* Pb3Si11 (I-4m2): DFT-HSE06 density of electronic states g(E) within roughly 0.4 eV on either side of the Fermi level 0.057 states/eV per atom
* Ir5Ni (P4/mmm): DFT (LDA) density of electronic states g(E) within roughly 0.4 eV on either side of the Fermi level 1.124 states/eV per atom
* MgRh6Si4 (P-6m2): r2SCAN+SOC density of electronic states g(E) within roughly 0.4 eV on either side of the Fermi level 0.353 states/eV per atom
* Al4Ru2Sc3Ti3 (I4/mmm), +6.75% shear, axes [100] and [001]: r2SCAN+D3(BJ)-ATM density of electronic states g(E) within roughly 0.4 eV on either side of the Fermi level 0.694 states/eV per atom, energy difference ΔE with respect to the unstrained lattice 20.68 meV per atom, σ_shear 6.023 GPa
* NiTi4Zn (P4/mmm): r2SCAN+rVV10 density of electronic states g(E) within roughly 0.4 eV on either side of the Fermi level 0.767 states/eV per atom
* Ru3Si2Zr (P-3m1): DFT-PBEsol density of electronic states g(E) within roughly 0.4 eV on either side of the Fermi level 0.210 states/eV per atom, G_VRH 101.2 GPa, VRH Young's modulus 267.4 GPa, max. Γ phonon freq. (computed cell) 290.3 cm⁻¹, mixing energy relative to RuSi and RuZr in the Pm-3m structure -37.53 meV per atom, Poisson's ratio (Voigt–Reuss–Hill average) 0.321
* AlB8Cd3 (P6/mmm): DFT-r2SCAN density of electronic states g(E) within roughly 0.4 eV on either side of the Fermi level 0.209 states/eV per atom
* AgF8Y2 (C2/m), lattice parameters set to La2AgF8 values: DFT-HSE06 density of electronic states g(E) within roughly 0.4 eV on either side of the Fermi level 0.213 states/eV per atom
* Ge5P6Sn (Cm), P = 6 GPa: SCAN+rVV10 density of electronic states g(E) within roughly 0.4 eV on either side of the Fermi level 0.091 states/eV per atom
* HfIr6Sc4Ti (C2/m), +1% biaxial (100) strain at constant perpendicular cell length: DFT-r2SCAN density of electronic states g(E) within roughly 0.4 eV on either side of the Fermi level 0.443 states/eV per atom, energy difference ΔE with respect to the unstrained lattice 4.353 meV per atom, average of the two in-plane principal stresses (tension taken as positive) 4.253 GPa
* Al3GaMo4Zr4 (Amm2), +1.2% biaxial strain parallel to (001): DFT (LDA) density of electronic states g(E) within roughly 0.4 eV on either side of the Fermi level 0.561 states/eV per atom
* L12 Fe3Ge: DFT-r2SCAN density of electronic states g(E) within roughly 0.4 eV on either side of the Fermi level 0.461 states/eV per atom, spin polarization P close to the Fermi level -2.96 %, largest single-site spin moment (m_max) 2.728 μB [measured: ordered moment 2.2 μB (for Fe, by magnetisation measurements)]
* Al6As4GaN3 (R3m), lattice parameters set to GaAl6N3P4 values: DFT-PBEsol density of electronic states g(E) within roughly 0.4 eV on either side of the Fermi level 0.119 states/eV per atom
* Ga3GeMg6Si2 (C2), -2.4% biaxial (001) strain at constant perpendicular cell length: HISS density of electronic states g(E) within roughly 0.4 eV on either side of the Fermi level 0.146 states/eV per atom, energy difference ΔE with respect to the unstrained lattice 12.85 meV per atom, average of the two in-plane principal stresses (tension taken as positive) -4.677 GPa
* HfNi6Sc3Zr2 (C2/m), +2% biaxial strain parallel to (001): optB88-vdW density of electronic states g(E) within roughly 0.4 eV on either side of the Fermi level 0.889 states/eV per atom
* AlIn2Sr2Zn (P1): DFT-HSE06 density of electronic states g(E) within roughly 0.4 eV on either side of the Fermi level 0.322 states/eV per atom
* CTaZr3 (Pm-3m): DFT-HSE06 density of electronic states g(E) within roughly 0.4 eV on either side of the Fermi level 0.794 states/eV per atom
* Au3CaSi6Sr2 (C2/m): DFT-HSE06 density of electronic states g(E) within roughly 0.4 eV on either side of the Fermi level 0.207 states/eV per atom
* Al2O9Sr3Ti (P-3m1), +1% biaxial (0001) strain at constant perpendicular cell length: rSCAN density of electronic states g(E) within roughly 0.4 eV on either side of the Fermi level 0.547 states/eV per atom
* AlC2Nb2Ti (P3m1): WC density of electronic states g(E) within roughly 0.4 eV on either side of the Fermi level 0.349 states/eV per atom
* As3PTa2 (P1): optB88-vdW density of electronic states g(E) within roughly 0.4 eV on either side of the Fermi level 0.127 states/eV per atom
* AlIn2MgSr2 (Cm): DFT-PBEsol density of electronic states g(E) within roughly 0.4 eV on either side of the Fermi level 0.455 states/eV per atom, G_VRH 25.56 GPa, VRH Young's modulus 62.81 GPa, max. Γ phonon freq. (computed cell) 238.2 cm⁻¹, mixing energy relative to Sr2MgIn3 and Sr2MgAl3 in the Cm structure -5.582 meV per atom, Poisson's ratio (Voigt–Reuss–Hill average) 0.229
* C3N3NbTi5 (P4mm): DFT-HSE06 density of electronic states g(E) within roughly 0.4 eV on either side of the Fermi level 0.257 states/eV per atom
* AlLa3O (Pm-3m): TPSS density of electronic states g(E) within roughly 0.4 eV on either side of the Fermi level 0.685 states/eV per atom